Compound & Symmetry & experimental value & Method & Density of states within about 0.2 eV of the Fermi level [states/eV per atom] & Spin polarisation near the Fermi level [%] & Largest spin moment on one atom [μB] \\
\hline
hcp Co & P63/mmc & ordered moment = 1.71 μB (powder, for Co) & DFT-PBE & 0.840 & -62.18 & 1.655 \\